Simulation summary

CsGeI2Br [Pmmm]; GW (G0W0 from PBE); calculated energy gap: 2.23 eV
SrAlSiH [P3m1], same cell size and shape as SrAlGeH; SCAN; calculated energy gap: 0.86 eV; vs measured: unstrained SrAlSiH (P3m1): band gap 0.63 eV (powder, optical absorption)
RuRh intermetallic [R3̄m]; DFT (PBE); calculated energy gap: 0.00 eV
NbSbI [P6̄m2]; rSCAN; calculated energy gap: 0.00 eV